First-principles data

Formula & Space group & System & experiment & Method & Remark & Result \\
\hline
tetragonal Ge$_{2}$Si & I$\bar{4}$m2 & (110)-plane biaxial strain: +1% & - & GFN1-xTB (tight binding) & - & V/N 23.8 Å³/atom \\
Ca2N & R-3m & - & - & revPBE & doubtful: it includes the strain energy of another functional's geometry & ΔH$_{f}$ -0.62 eV per atom \\
rhombohedral SnGeCS & R3m & - & - & PBEsol & - & V/N 19.1 Å³/atom \\
tetragonal Ge$_{3}$S$_{2}$Se & I4/mmm & - & - & PBEsol & - & V/N 19.9 Å³/atom \\
HfZrO4 & P21/c & - & - & RPBE & - & ΔH$_{f}$ -3.45 eV per atom \\
AuGaSe2 & P3m1 & - & - & PBE & - & DOS near E$_{F}$ (about ±0.2 eV) 0.287 states/eV per atom; average v$_{F}$ 2.992 10⁵ m/s \\
LaRu3Si2 & P6/mmm & +3% biaxial strain in the (0001) plane & - & PBEsol & - & DOS near E$_{F}$ (about ±0.2 eV) 0.711 states/eV per atom \\
rhombohedral HfTi$_{3}$TaN$_{5}$ & R3m & - & - & r2SCAN & - & DOS near E$_{F}$ (about ±0.2 eV) 0.390 states/eV per atom \\
MnFe2Co3Ni6 & Pmm2 & - & - & PBEsol & - & magnetization M 1.35 μB/atom \\
InGaAlAs3 & P3m1 & on the lattice of InGaAlSb3 & - & PBEsol & - & ⟨d$_{NN}$⟩ 2.665 Å; average distance from the As site to its 4 nearest neighbors 2.716 Å \\
orthorhombic Hf$_{3}$TiB$_{4}$ & Cmmm & keeping the Hf$_{3}$TiC$_{4}$ lattice & - & PBEsol & - & ⟨d$_{NN}$⟩ 2.233 Å; average distance from the B site to its 6 nearest neighbors 2.271 Å \\
ZnO & - & +2% [0001] uniaxial strain, lateral dimensions fixed & unstrained ZnO (P63mc): band gap 3.2 eV (300 K) & PBE0@PBE & - & theoretical bandgap 3.08 eV \\
orthorhombic Mo$_{3}$WS$_{8}$ & Pmm2 & - & - & GFN1-xTB (tight binding) & doubtful: it relaxed to a cell whose proportions differ from the given one's by over 8% & electron effective mass 0.83 mₑ \\
YNbO4 & I41md & - & - & PBE+U & - & hole conductivity effective mass (directional harmonic mean) 2.071 mₑ \\
trigonal HgAs$_{2}$O$_{6}$ & P$\bar{3}$1m & - & volume 11.28 Å³/atom (293 K, diffraction) & PBE+D4 & - & V/N 11.9 Å³/atom \\
SnHfSiO6 & P2221 & P2221 order with 0% unlike pairs & - & PBE & - & theoretical bandgap 2.58 eV \\